CaNa$_2$GeCl$_6$ (R3) (at 2 GPa) was studied in r2SCAN meta-GGA (remark: without LO-TO splitting), where its ω$_{max}$(Γ) equals 255 1/cm. Within PBEsol+D3(BJ), Al$_2$GaInN$_4$ (P-42m) (under biaxial strain of +2% in the (001) plane) is found to have a mean atomic volume of 12 Å3/atom. Within HSE06 hybrid DFT, Zr$_4$C$_3$N (Pm-3m) (in the Ti$_4$C$_3$N lattice) is found to have a density of electronic states g(E) within roughly 0.2 eV on either side of the Fermi level of 0.157 states/eV per atom. vacancy-ordered double perovskite rubidium hexachlorotitanate(IV) (Fm-3m) was studied in DFT-LDA, where its mean atomic volume equals 24 Å3/atom. Measurements on it find a volume of 27.13 Å³/atom (diffraction).